Computed values

Within r2SCAN meta-GGA, CaMg₂MnH₈ in P3̄m1 (remark: the magnetic order is undecided) is found to have a largest atomic magnetic moment of 0.74 μ_B, a saturation magnetization of 0.00 T and an energy of the lowest non-ferromagnetic order relative to the ferromagnetic state of -1 meV per magnetic atom.
USiS in P4/nmm was studied in r2SCAN meta-GGA (remark: the magnetic order is undecided), where its largest atomic magnetic moment equals 2.04 μ_B, its saturation magnetization equals 0.00 T, its modulus of the electron spin polarization P(E_F) equals 0.0 % and its energy of the lowest non-ferromagnetic order relative to the ferromagnetic state equals -1 meV per magnetic atom.
Within r2SCAN meta-GGA, ScZrAl2 in R3m is found to have a largest atomic magnetic moment of 0.23 μ_B, a saturation magnetization of 0.03 T, a modulus of the electron spin polarization P(E_F) of 4 % and an energy of the lowest non-ferromagnetic order relative to the ferromagnetic state of 11 meV per magnetic atom.
Within r2SCAN+U, AgFe₅O₈ in F4̄3m (remark: the magnetic order is undecided) is found to have a largest atomic magnetic moment of 3.93 μ_B, a saturation magnetization of 1.10 T and an energy of the lowest non-ferromagnetic order relative to the ferromagnetic state of -106 meV per magnetic atom.
cobalt(II,III) sulfide in C2/m was studied in r2SCAN meta-GGA, where its largest atomic magnetic moment equals 2.12 μ_B, its saturation magnetization equals 0.00 T and its energy of the lowest non-ferromagnetic order relative to the ferromagnetic state equals -97 meV per magnetic atom.
TlFeCl₃F in Pm was studied in HSE06 hybrid DFT, where its largest atomic magnetic moment equals 3.93 μ_B, its saturation magnetization equals 0.00 T and its energy of the lowest non-ferromagnetic order relative to the ferromagnetic state equals -49 meV per magnetic atom.
CuMnO2 in C2/m was studied in r2SCAN+U+rVV10, where its largest atomic magnetic moment equals 3.37 μ_B, its saturation magnetization equals 0.00 T and its energy of the lowest non-ferromagnetic order relative to the ferromagnetic state equals -28 meV per magnetic atom. Measurements on it find an ordered moment of 3.03 μB (for Mn, 4 K, neutron powder diffraction).
LiMnF₄ in P2₁/c was studied in r2SCAN+U (remark: the magnetic order is undecided), where its largest atomic magnetic moment equals 3.28 μ_B, its saturation magnetization equals 0.71 T and its energy of the lowest non-ferromagnetic order relative to the ferromagnetic state equals 0.2 meV per magnetic atom.
Within r2SCAN+U, BiMn₃Cr₄O₁₂ in Im3̄ (remark: the magnetic order is undecided) is found to have a largest atomic magnetic moment of 3.43 μ_B, a saturation magnetization of 1.38 T and an energy of the lowest non-ferromagnetic order relative to the ferromagnetic state of 0.0 meV per magnetic atom.
Within r2SCAN+U+rVV10, molybdenum dichloride in P1̄ is found to have a largest atomic magnetic moment of 2.64 μ_B, a saturation magnetization of 0.00 T and an energy of the lowest non-ferromagnetic order relative to the ferromagnetic state of -216 meV per magnetic atom.
K2AgPdCl6 in Fm-3m was studied in r2SCAN+rVV10, where its largest atomic magnetic moment equals 0.39 μ_B, its saturation magnetization equals 0.03 T, its modulus of the electron spin polarization P(E_F) equals 23 % and its energy of the lowest non-ferromagnetic order relative to the ferromagnetic state equals 5 meV per magnetic atom.
RbVTe2 in P-3m1 was studied in DFT (PBE), where its largest atomic magnetic moment equals 2.09 μ_B, its saturation magnetization equals 0.18 T, its modulus of the electron spin polarization P(E_F) equals 99 % and its energy of the lowest non-ferromagnetic order relative to the ferromagnetic state equals 1 meV per magnetic atom.
Ag₂RuO₂(AsO₄) in P1̄ was studied in r2SCAN meta-GGA, where its largest atomic magnetic moment equals 1.15 μ_B, its saturation magnetization equals 0.00 T and its energy of the lowest non-ferromagnetic order relative to the ferromagnetic state equals -77 meV per magnetic atom.
Os₃Al in Fm3̄m was studied in r2SCAN meta-GGA, where its largest atomic magnetic moment equals 0.92 μ_B, its saturation magnetization equals 0.29 T, its modulus of the electron spin polarization P(E_F) equals 29 % and its energy of the lowest non-ferromagnetic order relative to the ferromagnetic state equals 17 meV per magnetic atom.
Within r2SCAN meta-GGA, U2OsC3 in Immm is found to have a largest atomic magnetic moment of 1.04 μ_B, a saturation magnetization of 0.00 T, a modulus of the electron spin polarization P(E_F) of 0.0 % and an energy of the lowest non-ferromagnetic order relative to the ferromagnetic state of -24.2 meV per magnetic atom.
Within DFT (PBE), NaSrUTe₃ in C2/m is found to have a largest atomic magnetic moment of 2.72 μ_B, a saturation magnetization of 0.17 T, a modulus of the electron spin polarization P(E_F) of 100 % and an energy of the lowest non-ferromagnetic order relative to the ferromagnetic state of 5 meV per magnetic atom.